Computed values

formula, symmetry, system, method, volume per atom [A^3/atom], lab value
Li₈GeO₆, "P6₃cm, No. 185", -0.5% uniaxial strain parallel to [11̄00], PBEsol, 9.3, unstrained Li8GeO6 (P63cm): volume 9.37 Å³/atom (diffraction)
Mg₃Zn₅SSe₇, "Pm, No. 6", "biaxial ε∥ = +3%, (010) plane", PBE, 25.3, -